Calculated properties

AlB3N4 (space group Imm2), at 0.5 GPa by PBE+D3(BJ) -> lattice constant a 2.636 Å, lattice constant b 13.04 Å, lattice constant c 4.703 Å, density 2.370 g/cm³, mean distance to the nearest neighbour 1.499 Å, shortest distance from Al to its first shell of neighbours 1.660 Å
PtSi2C2Sn (space group Imm2), +2% uniaxial strain along [100] by optB88-vdW -> volume 14.6 Å³/atom
ZnMgHF3 (space group Cmcm) by HSE03 -> calculated smallest direct gap 6.983 eV
WMoCO (space group P3m1) by PBEsol -> volume 11.9 Å³/atom
beta-SnSe (space group Cmcm), +2% biaxial strain in the (010) plane by LDA -> volume 25.6 Å³/atom; vs experiment: unstrained SnSe (Fm-3m): volume = 27.27 Å³/atom (diffraction)
Pd3PtGe2V2 (space group Pm) by vdW-DF -> net magnetic moment 0.33 μB/atom
AlAuSeTe (space group P3m1), at 2 GPa by MACE-MPA-0 (machine-learned potential) -> volume 27.4 Å³/atom
Cs2S3 (space group Cmc21) by r2SCAN -> formation energy -1.01 eV/atom
ZrAgGe (space group I4/mmm) by PBEsol -> volume 17.9 Å³/atom
Zr3HfS8 (space group I-42m) by PBEsol -> mean electron effective mass 0.22 m_e
WHfO5 (space group Pmn2_1), -1% biaxial strain in the (100) plane by MACE-MPA-0 (machine-learned potential) -> volume 14.5 Å³/atom
Hf3N4 (space group Fd-3m) by PBEsol -> lattice constant a 8.984 Å, density 10.84 g/cm³, mean distance to the nearest neighbour 2.099 Å; vs experiment: Hf3N4 (cubic (c-Hf3N4), I-43d): density = 13.06 g/cm³
Ga16Rh7V6 (space group Fm-3m) by PBE -> formation energy -0.36 eV/atom
Zn2SSe (space group P3m1), +3% uniaxial strain along [11-20] by PBE -> lattice constant a 3.938 Å, lattice constant c 6.440 Å, density 4.551 g/cm³, mean distance to the nearest neighbour 2.389 Å, shortest distance from S to its first shell of neighbours 2.360 Å, longest distance from S to its first shell of neighbours 2.416 Å
Si3GeSn2 (space group I-4m2) by PBEsol -> lowest optical phonon at the zone centre (negative if imaginary) 60.87 cm⁻¹
GeSc2Te4, freestanding sheet by rev-vdW-DF2 -> lattice constant a 4.074 Å, mean distance to the nearest neighbour 2.842 Å, height between the outermost atoms 10.99 Å, shortest distance from Te to its first shell of neighbours 2.778 Å, longest distance from Te to its first shell of neighbours 3.029 Å
GaLaSrO4 (space group I4mm), +0.75% biaxial strain in the (110) plane by vdW-DF-cx -> energy relative to the unstrained cell 1.371 meV/atom, mean in-plane stress, positive in tension 2.104 GPa
T2-Al2MgC2 (space group P-3m1), +1.2% biaxial strain in the (0001) plane by PBEsol -> mean electron effective mass 0.36 m_e
MgIn2SiO6 (space group P-6m2) by vdW-DF-C09 -> volume 11.7 Å³/atom
Ga2CuGd (space group Cmmm) by WC -> density of states within about 0.2 eV of the Fermi level 0.603 states/eV per atom, spin polarisation near the Fermi level -8.98 %, largest spin moment on one atom 6.977 μB
SnZrHfGeO8 (space group Pm) by GLLB-SC -> mean electron effective mass 0.44 m_e
Zn2CdMg3O6 (space group Cm) by PBEsol+D3 -> formation energy -2.05 eV/atom
alpha-Sn2P2O7 (space group P2_1/c), +3% biaxial strain in the (001) plane by LDA -> calculated band gap 3.38 eV
NbAs (space group I4_1md), -2% biaxial strain in the (001) plane by WC -> energy relative to the unstrained cell 13.94 meV/atom, mean in-plane stress, positive in tension -6.382 GPa
LiRb2Te3 (space group Cmcm) by PBEsol -> density 3.779 g/cm³, mean distance to the nearest neighbour 3.116 Å, lattice constant a 15.57 Å, lattice constant b 10.30 Å, lattice constant c 6.146 Å, mean distance from the Rb site to its 6 nearest neighbours 3.648 Å
SnGeSi2O8 (space group Cmm2), -3% uniaxial strain along [100] by rigid-ion Morse (force field) -> energy relative to the unstrained cell 11.23 meV/atom, uniaxial stress, positive in tension -13.03 GPa
rock-salt CdSe, started as rocksalt by PBE+D3(BJ) -> shear modulus (Hill average) 31.12 GPa, Young's modulus (Hill average) 81.14 GPa, elastic constant C11 124.4 GPa, elastic constant C12 41.09 GPa, elastic constant C44 25.57 GPa, Poisson's ratio (Hill average) 0.304; vs experiment: CdSe (P63mc): shear modulus = 15.29 GPa (polycrystal, 295 K, from pulse-echo speeds of sound), Young's modulus = 50 GPa, Poisson's ratio = 0.37
CdHgSSe (space group P3m1) by PBE (remark: without LO-TO splitting) -> highest zone-center phonon frequency 257 cm-1
AlInNSb (space group P3m1), -2% uniaxial strain along [0001] by PBE (remark: doubtful) -> energy relative to the unstrained cell 2.912 meV/atom
MgGeO3 (space group R32), +1.6% biaxial strain in the (11-20) plane by PBE (remark: doubtful) -> hole mass (harmonic mean over directions) 2.399 m_e
MoVN2 (space group P-3m1) by AM05 -> density of states within about 0.2 eV of the Fermi level 0.478 states/eV per atom, mean Fermi velocity 4.936 10⁵ m/s
face-centered cubic Ti by PBEsol -> density of states within about 0.2 eV of the Fermi level 1.643 states/eV per atom, mean Fermi velocity 3.571 10⁵ m/s, shear modulus (Hill average) 37.89 GPa, Young's modulus (Hill average) 102.4 GPa, elastic constant C11 140.5 GPa, elastic constant C12 102.4 GPa; vs experiment: Ti (P63/mmc): shear modulus = 43.8 GPa (293 K, isotropic aggregate); Ti (hcp, P63/mmc): Young's modulus = 120 GPa